Formula, Symmetry, Case, Method, Remark, Result, experiment
YAu8Al4, C2/m, "neutral C interstitial, 26-atom cell", DFT-LDA, -, density of states within about 0.4 eV of the Fermi energy 0.311 states/eV per atom, -
La3Ga3Ge, Imm2, "(010) slab, 8.8 Å thick layer", HSE06 hybrid DFT, -, computed band gap 0.0 eV, -
Cd2MgZnO4, P1, -, r2SCAN meta-GGA, -, "direction-averaged hole mass mh (harmonic mean) 0.631 m_e; energy of mixing ΔE_mix (reference states: CdZnO2 and CdMgO2, both in space group Cm) -0.552 meV per atom", -
dicalcium nitride hydride, Fd-3m, "(110) slab, 8.8 Å thick layer", HSE12s, -, computed band gap 1.5 eV, -
Pt10In5Ga, P2/m, -, GAM, -, E_form -0.5 eV/atom, -
In2Ga5P7, Cm, "Cd-on-In substitution (site 2 of 2), sublattice concentration 1/4", r2SCAN meta-GGA, doubtful, substitution energy E_sub 1.1 eV, -
RuAgCu2, -, "film, in (11-20) orientation,, slab thickness of about 8 Å", DFT-LDA, -, magnetization M 0.0 μB/atom, -
Pd7Ni5, C2/m, "(100) slab, 5.4 Å thick layer", DFT (PBEsol), -, WF 5.1 eV, -
Bi2STeI2, Pm, "ultrathin sheet, 2-layer slab", DFT-LDA, -, direction-averaged hole mass mh (harmonic mean) 0.723 m_e, -
Hf2TiTe6, P-3m1, "Se-on-Te substitution (site 1 of 3), sublattice concentration 1/24", BEEF-vdW, -, density of states within about 0.4 eV of the Fermi energy 0.361 states/eV per atom, -
Sr2In2Bi2As, C2/m, "neutral As vacancy defect, 28-atom simulation cell", SCAN+rVV10, -, density of states within about 0.4 eV of the Fermi energy 0.370 states/eV per atom, -
H3OBr, R3m, -, r²SCAN+rVV10, doubtful: it relaxed to a cell whose proportions differ from the given one's by over 8%, direction-averaged hole mass mh (harmonic mean) 1.213 m_e, -
CaPd2GaGe, P4/nmm, -, r²SCAN+rVV10+SOC, -, density of states within about 0.2 eV of the Fermi energy 0.515 states/eV per atom, -
PtTeCl2, -, ultrathin sheet, HSE06 hybrid DFT, -, computed max. energy gap near EF 2.627 eV; computed energy separation between the highest filled and lowest empty states 2.627 eV, -
Cr2Te2BrI, -, "Ti substituting for Cr (next to 2 Br and 4 Te) in a sheet, 1 in 12", DFT (PBEsol), -, unit-cell edge length a 3.770 Å; unit-cell edge length b 5.379 Å; geometric thickness (center to center of the outermost atoms) 6.078 Å; mean dopant-site bond length (CN = 6) 2.692 Å; relative variation of the area per atom 0.360 %, -
Li8Te3S, Pm-3m, -, DFT (PBEsol), -, volume per atom 20 Å³ per atom, -
beta-silver aluminum oxide, -, "Rh-on-Ag substitution, sublattice concentration 1/8", r²SCAN+D3(BJ), -, cell spin magnetic moment 2 μB; highest spin moment of any atom 1.532 μB, -
Ca2Pd4InSn, -, "(10-10) film, about 8 Å thick, with Eu for the outermost Ca", HSE12s, -, density of states within about 0.2 eV of the Fermi energy 0.417 states/eV per atom; spin polarization near the Fermi level -1.81 %; highest spin moment of any atom 6.999 μB, -
cristobalite silicon dioxide, P41212, "Fe-on-Si substitution, 25% Fe substitution", r2SCAN meta-GGA, -, cell spin magnetic moment 4 μB; highest spin moment of any atom 3.103 μB, -
Fe3Ge, Pm-3m, -, r²SCAN+rVV10, doubtful, spin polarization near the Fermi level 2.82 %, -
CaCrO3, -, "film, in (001) orientation,, ~8 Å thick, outermost O replaced by S", PBEsol+DMFT, -, maximum long-time d-shell magnetic moment in the paramagnetic phase 2.817 μB; largest instantaneous d-shell moment m_inst 2.994 μB, -
RhSbS3, -, "Ir-on-Rh substitution in a sheet, sublattice concentration 1/8", HSE06+SOC, -, computed max. energy gap near EF 1.106 eV; computed energy separation between the highest filled and lowest empty states 1.106 eV, -
ScNi5, Cmmm, -, MACE-MPA-0 (machine-learned potential), -, volume per atom 13 Å³ per atom, ScNi5 (P6/mmm): volume 12.34 Å³/atom (diffraction)
Ba3VO5, I4/mcm, -, HSE06 hybrid DFT, -, unit-cell edge length a 7.277 Å; cell parameter along the c axis 11.84 Å, -